First-principles data

* HfZrSeS₃O₂, substitutional As impurity at the O site (As_O) (next to 1 S) in a sheet, with 25% arsenic and -2% equibiaxial strain in the sheet plane: PBE (remark: doubtful: the moment doesn't fit the electron count, so bands are partly filled on this k-mesh) M_tot per cell 0.500 μ_B, largest local spin magnetic moment μ_spin 0.123 μ_B
* Sc2GaN3 in P-3m1, (10-10) surface, 8.1 Å film: PBEsol E_vac − E_CBM 3.43 eV
* HfZrO₄ in Pc: PBE0@PBE calculated min. direct gap 7.029 eV
* Ag₃Sb in Pmmn: PBE average DOS within approximately ±0.2 eV of the Fermi level 0.252 states/eV per atom
* MgCdZn₄O₆ in Cm, neutral vacant Zn site (Va_Zn) (site 1 of 4), 36-atom supercell: r2SCAN M_tot per cell 1.995 μ_B, largest local spin magnetic moment μ_spin 0.281 μ_B
* MoN in P6₃/mmc, substitutional vanadium impurity at the Mo site (site 1 of 2), 1 out of 16: PBEsol energy of substitution -1.83 eV
* WMoSe₂Te₂ in P3m1, neutral Mo on the W site (Mo_W), 24-atom simulation cell, +2.25% equibiaxial strain parallel to (0001): rev-vdW-DF2 calculated largest gap near E_F 0.648 eV, calculated energy gap between occupied and unoccupied states 0.648 eV
* Sr2HfSnO6 in I4/m, (100) surface, 8.5 Å film: SevenNet-0 (machine-learned potential) surface energy γ 1.10 J/m²
* LiAsSe₂ in C2/m, neutral vacant Se site (Va_Se) (6-fold site), 32-atom supercell: PBE calculated energy gap between occupied and unoccupied states 0.195 eV
* CaCo2As2 in I4/mmm: PBE lattice parameter a 4.016 Å, unit-cell edge length c 10.27 Å [observed: c = 10.273 Å (ThCr2Si2-type collapsed tetragonal, x-ray diffraction)]
* CO₂ in P3₁21: PBE+D3(BJ) (remark: doubtful: it includes the strain energy of another functional's geometry) E_f -0.79 eV/atom
* Ta2VC3 in P-3m1: MACE-MPA-0 (machine-learned potential) wavenumber of the lowest-lying optical phonon at the Brillouin zone centre (negative if imaginary) 95.66 1/cm
* NbAs₂ in C2/m: PBE lattice parameter a 9.431 Å, unit-cell edge length b 3.409 Å, unit-cell edge length c 7.861 Å [observed: a = 9.356, b = 3.383, c = 7.797 Å (powder X-ray diffraction, on the paper's own axes)]
* BaSrZr₂O₆ in Amm2: MACE-MPA-0 (machine-learned potential) mean atomic volume 15.0 Å³/atom
* AlInPSb in Pmm2, neutral vacant Al site (Va_Al), 32-atom supercell: PBEsol avg. 1NN radial relaxation around the defect (+ outward, − inward) -0.307 Å, maximum host-atom displacement Δr_max 0.568 Å
* Mo₃WP₄Br₄, sheet: HSE06 calculated E_gap 0.84 eV
* Ta6Mo in C2/m, (001) surface, 21.7 Å film: RPBE (remark: doubtful: it includes the strain energy of another functional's geometry) surface energy γ 2.76 J/m²
* (11-20) CuPt-ordered InGaSb₂ surface, 6.7 Å thick: PBE+D4 (remark: doubtful: it includes the strain energy of another functional's geometry) surface energy γ 0.59 J/m²
* IrPt2PdSi4 in Pm, Al substituting for Si (site 3 of 4), 1 in 16: PBEsol lattice parameter a 5.477 Å, unit-cell edge length b 3.550 Å, unit-cell edge length c 6.007 Å, average distance from the dopant site to its 8 nearest neighbors 2.615 Å, ΔV_atom/V_atom 0.238 %
* Hf2ZrS2Se4 in Cm: rVV10 E_f -1.43 eV/atom
* Si4C3Ge in Cm, As substituting for C (site 2 of 3), 16.7% As: PBE average DOS within approximately ±0.4 eV of the Fermi level 0.119 states/eV per atom
* (11-20) MnTe surface in P6₃/mmc, 8.3 Å thick: PBEsol (remark: not the ground state) average DOS within approximately ±0.4 eV of the Fermi level 0.914 states/eV per atom, spin polarization ratio near the Fermi energy -17.43 %, largest local spin magnetic moment μ_spin 3.672 μ_B
* (010) SnGeSiN₄ surface in P2₁/m, 7.9 Å thick: r2SCAN+D3(BJ) (remark: doubtful: it includes the strain energy of another functional's geometry) surface energy γ 2.18 J/m²
* MgCdSSe in R3m, (11-20) surface, 4.2 Å film: PBEsol E_vac − E_CBM 3.65 eV